Simulation summary

We ran PBE+D3(BJ) on the (11-20) surface of KCaCO3F [P-6m2] (10.2 Å film) and found that its γ_surf is 0.7 J m⁻².

When nitrogen-site sulfur (site 4 of 4) in ordered In0.75Ga0.25N [P3m1] (sublattice concentration 1/16) is calculated with DFT (PBEsol), the length of lattice vector a is 3.487 Å, the lattice parameter c is 11.42 Å, the average distance from the impurity site to the 4 nearest atoms is 2.465 Å and the change in cell volume per atom is 3.692 %.

We ran HSE06@PBE on a sheet of Mo2SSe3 [Pmn21] (1 layer) and found that its calculated electronic band gap is 2.1 eV.

When Al5GaN4P2 [P31m] is calculated with PBEsol0, the calculated width of the largest electronic gap close to EF is 2.564 eV and the calculated gap between the highest occupied and lowest unoccupied levels is 2.564 eV.

When a neutral H interstitial in CrSi [P213] (32-atom cell) is calculated with revTPSS, the DOS within ~0.4 eV of EF is 0.872 states/eV per atom, the spin polarization near EF is 15.15 %, the net spin magnetization integrated over the cell is 9.227 μ_B and the largest on-site spin moment is 0.852 μ_B.

When the (11-20) face of GaAlNAs [R3m] (7.1-Å-thick slab) is calculated with DFT (PBE), the mean nearest-neighbour (NN) spacing is 2.039 Å, the geometric slab thickness excluding atomic radii is 6.715 Å and the minimum distance between any two atoms is 1.854 Å.

When the (10-10) face of w-aluminum nitride (16.2-Å-thick slab) is calculated with DFT (PBEsol), the mean nearest-neighbour (NN) spacing is 1.857 Å, the geometric slab thickness excluding atomic radii is 14.30 Å and the minimum distance between any two atoms is 1.770 Å.

We ran DFT (PBEsol) on Ir3In [Pm-3m] and found that its DOS within ~0.4 eV of EF is 0.989 states/eV per atom.

When the (010) face of InAlPAs [Pm] (14.3-Å-thick slab) is calculated with DFT (PBE), the ionization energy is 5.1 eV.

We ran PET-OMat-S (machine-learned potential) on VRh2Sn [I4/mmm] and found that its volume is 15 Å^3/atom. In experiments on it, the volume is 15.04 Å³/atom (diffraction).

We ran DFT (PBEsol) on Ge3Si [P63mc] and found that its length of lattice vector a is 3.964 Å and its lattice parameter c is 13.02 Å.

When a neutral Ge interstitial in zinc-blende SiGe [F-43m] (32-atom cell) is calculated with r2SCAN meta-GGA, the maximum host-atom displacement Δr_max is 1.411 Å.

We ran DFT-LDA on Cd2Zn8TeS5Se4 [Pm] and found that its density ρ is 5.173 g/cm^3, its mean nearest-neighbour (NN) spacing is 2.361 Å, its length of lattice vector a is 6.808 Å, its cell length b is 3.944 Å, its lattice parameter c is 16.32 Å and its β (conventional cell) is 97.97 deg.

When Ni3Al4 [C2/m] is calculated with EAM (force field) (remark: without LO-TO splitting), the highest optical phonon frequency at Γ is 374 1/cm.

When the (11-20) face of Cd3S2Se [P3m1] (6.4-Å-thick slab) is calculated with DFT (PBE), the γ_surf is 0.3 J m⁻².

We ran rVV10 on the (100) face of LaCuOSe (lanthanum copper oxyselenide) [P4/nmm] (4.1-Å-thick slab) (remark: doubtful: it includes the strain energy of another functional's geometry) and found that its γ_surf is 0.8 J m⁻².

We ran DFT (PBE) on TiIrO4 [Cmmm] and found that its DOS within ~0.4 eV of EF is 0.360 states/eV per atom.

When neutral oxygen in an interstitial position in alpha-lanthanum dicarbide (lanthanum-rich, 24 atoms/cell) is calculated with MACE-MPA-0 (machine-learned potential), the E_f is -2.3 eV.

We ran DFT (PBEsol) on the (001) face of rock-salt lutetium monosulfide [Fm-3m] (10.6-Å-thick slab) and found that its DOS within ~0.2 eV of EF is 0.459 states/eV per atom.

When AlGe10Si [P1] (close pair) is calculated with r2SCAN+rVV10 (remark: doubtful: it includes the strain energy of another functional's geometry), the defect–defect interaction energy (negative if attractive) is 0.580 eV.

When the (001) face of ordered Ge0.25Si0.75 [C2/m] (H-capped slab of thickness 20.0 Å) is calculated with DFT (PBE), the z_max − z_min of the non-H nuclei in the slab is 18.75 Å and the shortest distance between non-H atoms is 2.372 Å.

We ran MACE-MPA-0 (machine-learned potential) on InAl2 [P-3m1] (remark: doubtful: it relaxed to a cell whose proportions differ from the given one's by over 8%) and found that its volume is 20 Å^3/atom.

We ran DFT (PBEsol) on HfMoCN [P3m1] and found that its volume is 11 Å^3/atom.

When a neutral S vacancy (site 2 of 4) in MoW3S8 [Imm2] (24-atom cell) is calculated with HSEsol (remark: doubtful: the step to a band edge, which was taken from another method's bands, may not hold here), the calculated width of the largest electronic gap close to EF is 0.918 eV and the calculated gap between the highest occupied and lowest unoccupied levels is 0.918 eV. Measurements on Mo0.25W0.75S2 (alloy, P63/mmc) find an optical gap of 1.9 eV (1 layer, reflectance contrast at room temperature).

When LiHgP [R3m] (+3% biaxial strain in the (111) plane) is calculated with DFT (PBE), the length of lattice vector a is 4.486 Å and the lattice parameter c is 10.52 Å.

We ran LAK on PtPd3Ge4 [Cmc21] and found that its calculated electronic band gap is 0.0 eV.

When W2RuIrO8 [Cmm2] is calculated with r2SCAN+rVV10 (remark: doubtful), the DOS within ~0.4 eV of EF is 0.348 states/eV per atom.

We ran DFT-LDA on the (110) face of L10 NiCu (10.3-Å-thick slab) and found that its vacuum work function is 5.3 eV.

When the (110) face of MgAgAs-type LuNiSb (6.6-Å-thick slab) is calculated with r2SCAN meta-GGA, the vacuum work function is 3.9 eV.

When a (001)-oriented film of Sr2AuC (around 10 angstroms thick, outermost gold swapped out for mercury) is calculated with r2SCAN+D3(BJ), the vacuum work function is 2.8 eV.

We ran DFT (PBE) on vanadium-site hafnium in VGe3 [Pm-3n] (25% Hf-doped) and found that its DOS within ~0.4 eV of EF is 0.662 states/eV per atom, its spin polarization near EF is -0.42 %, its net spin magnetization integrated over the cell is 5.718 μ_B and its largest on-site spin moment is 1.681 μ_B.

We ran WC on the (100) face of Pt2Pd3 [C2/m] (12.1-Å-thick slab) (remark: doubtful: it includes the strain energy of another functional's geometry) and found that its γ_surf is 2.0 J m⁻².